Computed values

At the DFT (LDA) level, monoclinic SnHfSe3Te (No. 8) (remark: doubtful: it includes the strain energy of another functional's geometry) shows a ΔEf of -0.69 eV/atom.

According to DFT-PBEsol, a neutral Ca vacancy in a sheet of Ca2CuO2Br2 (28-atom cell) has a thickness between the outermost atoms of 5.770 Å, a mean outward NN displacement Δr around the defect of 0.191 Å and a maximum atomic displacement in the host lattice of 0.222 Å.

At the DFT-PBE level, Si substituting for In in YInN2 (P4/nmm) (1 in 8) shows an a-axis length of 3.452 Å, a c lattice constant of 9.390 Å, an average distance from the impurity site to the 6 nearest atoms of 2.212 Å and a relative change in volume per atom of 0.193 %.

According to DFT-PBEsol, Ti-site Nb (site 3 of 3) in monoclinic ordered Hf0.25Ti0.75Si (No. 6) (8.33% Nb) has an a-axis length of 5.042 Å, a lattice parameter b of 3.654 Å, a c lattice constant of 6.569 Å, an average distance from the impurity site to the 7 nearest atoms of 2.642 Å and a relative change in volume per atom of 0.204 %.

According to GFN1-xTB (tight binding), Sb substituting for Sn in SnSi3C4 (P3m1) (under -1.5% of biaxial strain in the (0001) plane (on the ordered crystal's own axes), 1 in 4) has a computed largest gap near EF of 0.727 eV and a computed E_LUMO − E_HOMO of 0.000 eV.

At the DFT-PBE level, the cubic thallium(I) iodide (110) surface (No. 225) (15.1 Å film) shows an average distance from each atom to its closest neighbor of 3.408 Å, a vertical distance between the film's topmost and bottommost nuclei of 12.42 Å and a shortest nearest-neighbor distance of 3.371 Å.

According to RPBE, the (10-11) surface of hcp Rh (P63/mmc) (6.2 Å film) (remark: doubtful: it includes the strain energy of another functional's geometry) has a surface energy γ of 1.80 J m⁻².

According to DFT-PBEsol, a neutral H interstitial in Si3Ge3N8 (R3) (28-atom cell) has a maximum atomic displacement in the host lattice of 0.186 Å.

At the DFT (LDA) level, the α-cesium perrhenate (001) surface (No. 141) (7.3 Å film) shows a valence band maximum below the vacuum level of 7.58 eV.

According to DFT-PBEsol, orthorhombic ZnMg5Se6 (No. 65) has a computed largest gap near EF of 0.572 eV and a computed E_LUMO − E_HOMO of 0.572 eV.

According to SevenNet-l3i5+D3(BJ) (machine-learned potential), orthorhombic BiAgTeCl2 (No. 63) has a Γ-point frequency of the computational cell's topmost phonon branch of 222.8 cm-1.

At the DFT-PBEsol level, α-lithium gallium oxide shows an a-axis length of 2.914 Å, a c lattice constant of 14.41 Å, a volumetric mass density of 5.108 g/cm3, an average distance from each atom to its closest neighbor of 2.036 Å and a shortest nearest-neighbor distance of 2.003 Å. When it is measured, a = 2.911, c = 14.47 Å (α, trigonal). When LiGaO2 (orthorhombic, class 2mm, Pna21) is measured, the density is 4.19 g/cm³.

At the DFT-PBE level, FeB-type titanium monosilicide (No. 62) shows an a-axis length of 6.538 Å, a lattice parameter b of 3.650 Å and a c lattice constant of 5.011 Å. In the lab, it shows a = 6.55, b = 3.64, c = 4.99 Å (published cell of synthetic TiSi, on the paper's own axes).

According to PBE+D3(BJ), a two-dimensional (2D) nanosheet of P-gold monobromide (1 layer) has a cleavage energy Ecl of 0.30 J m⁻².

According to DFT (LDA), cubic ordered Ta0.25Nb0.75C (No. 221) has a cell volume per atom of 10.8 A^3/atom.

According to DFT (LDA), monoclinic ordered Zn0.8Cd0.2S0.8Se0.2 (No. 8) (remark: doubtful: it includes the strain energy of another functional's geometry) has an energy relative to the composition-weighted average of Cd5S4Se and Zn5S4Se in their Imm2 forms of 7.781 meV/atom.

At the DFT-PBEsol level, tetragonal SnMnCa (No. 129) (remark: not the ground state) shows a density of electronic states g(E) within roughly 0.2 eV on either side of the Fermi level of 0.777 states/eV per atom, a spin polarization ratio near the Fermi energy of -20.20 % and a largest single-site spin moment (m_max) of 3.475 μ_B.

At the PET-OMAD-S+D3(BJ) (machine-learned potential) level, SnGeSSe3 (Cm) shows a frequency of the lowest Γ-point optical mode (negative values denote imaginary frequencies) of 66.19 cm-1.

At the DFT-PBEsol level, tetragonal AlSc3Y2La2O12 (No. 81) (remark: doubtful) shows an orientationally averaged effective hole mass (harmonic average) of 1.003 mₑ.

According to DFT-r2SCAN, the tetragonal scandium niobate (001) surface (No. 88) (5.3 Å film) has a computed direct band gap of 4.171 eV. As measured, bulk ScNbO4 (monoclinic wolframite-type, P2/c) has a band gap of 4.8 eV (powder, UV-vis diffuse reflectance).

According to PBE+D3(BJ), orthorhombic lithium tellurate (No. 63) has an electron band mass of 0.57 mₑ.

According to DFT-PBE, the (11-20) surface of MgCdSe2 (R-3m) (7.9 Å film) has a valence band maximum below the vacuum level of 5.03 eV.

According to PET-MAD-S 1.6 (machine-learned potential), a neutral Sb interstitial in rhombohedral AlGa2BSb4 (No. 160) (32-atom cell, from the pure elements) has an E_f of 3.09 eV.

According to DFT (LDA), Cl substituting for S in 2H-WS2 (P63/mmc) (under +2.4% of biaxial strain in the (0001) plane, 1 in 16) (remark: doubtful: it includes the strain energy of another functional's geometry) has a substitution energy E_sub of 1.43 eV.